Simulation summary

Within MACE-MPA-0 (machine-learned potential), K3Nb2O9Ta in Cmmm is found to have a volume of 13.3 Å³/atom.
Within r2SCAN+D3(BJ), Si substituting for Al (site 2 of 3) in Ga5Al3Se8 in P3m1 (1 in 12) is found to have an a-axis length of 3.752 angstrom, a c-axis lattice parameter of 32.27 angstrom, an average bond length at the dopant site (4 nearest neighbors) of 2.416 angstrom and a relative change in volume per atom of -0.267 %.
a (110)-oriented L10 AuCu surface (6.2 Å thick) was studied in PET-OMAD-S (machine-learned potential), where its specific surface energy equals 1.44 J/m2.
Within vdW-DF2, a (110)-oriented ReSi4Ta surface in C2/m (9.0 Å thick) is found to have a WF of 4.89 eV.
Within PET-OMat-S (machine-learned potential), the point defect Fe_Ga (site 3 of 5) in AlAs6Ga5 in P3m1 (1 out of 15) is found to have a substitutional energy of 1.79 eV.
Within PET-OMat-S (machine-learned potential), a neutral As vacancy (site 7 of 7) in In2Ga5As7 in P1 (28-atom cell, from the pure elements) is found to have a formation enthalpy of 2.78 eV.
Within PET-OMat-S (machine-learned potential), the (101) surface of SrBaH4 in P4/mmm (7.1 Å film) is found to have a specific surface energy of 0.25 J/m2.
Within GGA-PBE, the point defect Co_Cu (site 2 of 2) in Cu2KSe4V in Ama2 (12.5% Co doping) is found to have an a-axis length of 7.760 angstrom, a unit-cell edge length b of 18.87 angstrom, a c-axis lattice parameter of 5.608 angstrom, an average bond length at the dopant site (4 nearest neighbors) of 2.347 angstrom and a relative change in volume per atom of -0.259 %.
Within PBE+D3(BJ), Ga3LiNa2S3Se3 in P31m (remark: doubtful: it includes the strain energy of another functional's geometry) is found to have a ΔEf of -0.87 eV atom⁻¹.
Within GGA-PBE, a (100)-oriented GePdPtSi surface in Pmn21 (3.6 Å thick) is found to have a nearest-neighbor distance averaged over all atoms of 2.442 angstrom, an extent of the slab's atomic coordinates along the surface normal of 2.933 angstrom and a shortest interatomic distance d_min of 2.398 angstrom.
The (11-20) surface of SnZnSeTe in R3m (6.1 Å film) was studied in PET-OMAD-S (machine-learned potential), where its specific surface energy equals 0.40 J/m2.
The (11-20) surface of GaAlN2 in P3m1 (9.4 Å film) was studied in HSE06@PBE, where its ionization energy equals 6.72 eV.
An ultrathin sheet of S4SnZr in P2/m (1L) was studied in LDA, where its electron affinity χ equals 6.65 eV.
Within r²SCAN, the (101) surface of PaBr4 in I41/amd (11.8 Å film) (remark: doubtful: it includes the strain energy of another functional's geometry) is found to have a specific surface energy of 0.01 J/m2.
An ultrathin sheet of cadmium iodide in R3m (2 monolayers) was studied in r2SCAN+rVV10, where its electron affinity χ equals 3.87 eV.
An ultrathin sheet of CdCl4Zn in C2/m (1L) was studied in MACE-MPA-0+D3(BJ) (machine-learned potential), where its cleavage energy Ecl equals 0.21 J/m2.
An ultrathin sheet of tungstenite (tungsten disulfide) in P63/mmc (1L) was studied in revTPSS, where its ionization energy equals 5.74 eV. As measured, WS2 (R3m) has an ionisation energy of 5.74 eV (film, 1 layer).
Within HSE06@PBE, gamma-NOTa is found to have a calculated Eg^dir of 3.753 eV. Experiment gives NOTa (C2/m) a smallest direct gap of 2.59 eV (powder, optical).
Within GGA-PBE, a (110)-oriented AlRu2Ta surface in P4/mmm (4.4 Å thick) is found to have a D(E) averaged from about 0.2 eV below to about 0.2 eV above EF of 0.927 states/eV per atom.
A neutral Sn vacancy (site 1 of 2) in MoReSn2S8 in P3m1 (36-atom cell, from the pure elements) was studied in LDA (remark: doubtful: it includes the strain energy of another functional's geometry), where its formation enthalpy equals 3.11 eV.
Within GGA-PBEsol, a (11-20)-oriented SeTeZn2 surface in P3m1 (8.3 Å thick) is found to have a calculated Eg^dir of 1.934 eV. When bulk ZnSe0.5Te0.5 (alloy, F-43m) is measured, the band gap is 2.12 eV.
The (11-20) surface of Si9C in R3m (7.4 Å film) was studied in PET-MAD-S 1.6 (machine-learned potential), where its specific surface energy equals 1.27 J/m2.
Within GGA-PBEsol, B1 hafnium carbide is found to have a calculated density of 12.96 g/cm3 and an average distance between Hf and its 6 nearest neighbours of 2.303 angstrom. In the lab, it shows a density of 12.7 g/cm³ (ceramic, 298 K).
Within PBE+D3(BJ), SeTeV in P-3m1 is found to have an a-axis length of 3.413 angstrom, a c-axis lattice parameter of 12.89 angstrom, a calculated density of 6.574 g/cm3, a nearest-neighbor distance averaged over all atoms of 2.548 angstrom and an average spacing between adjacent layers of 6.447 angstrom.
The point defect N_O (site 2 of 2) in NiO3Sb in R3 (1 out of 24) was studied in GGA-PBE, where its calculated largest energy gap near the Fermi level equals 0.343 eV and its calculated occupied-unoccupied gap equals 0.136 eV.
The point defect P_O (4-fold site) in HfO8TiZr2 in Fmm2 (1 out of 16) was studied in AM05+U, where its cell spin magnetic moment equals 1.001 μ_B and its max. atomic spin moment ms equals 0.291 μ_B.
a (110)-oriented FeMnV2 surface in P4/mmm (8.0 Å thick) was studied in MACE-MPA-0 (machine-learned potential), where its specific surface energy equals 2.56 J/m2.
silver thiophosphate in Pmn21 was studied in PBE0@PBE, where its calculated energy band gap equals 3.01 eV. In experiments on it, the band gap is 2.43 eV (powder, diffuse reflectance).
Within GGA-PBEsol, FeB-type HfSi in Pnma is found to have a volume of 16.8 Å³/atom. Measurements on it find a volume of 16.97 Å³/atom (diffraction).
Within GGA-PBEsol, a (010)-oriented Ba2CuO3 surface in Immm (8.2 Å thick) is found to have an electron affinity χ of 2.45 eV.
Y substituting for Ba in Ba3N in P63/mcm (1 in 18) was studied in GGA-PBE, where its a-axis length equals 7.609 angstrom, its c-axis lattice parameter equals 6.966 angstrom, its average bond length at the dopant site (2 nearest neighbors) equals 2.193 angstrom and its relative change in volume per atom equals -2.980 %.
Within LDA, TaMoSe4 in P-6m2 is found to have a D(E) averaged from about 0.4 eV below to about 0.4 eV above EF of 0.367 states/eV per atom.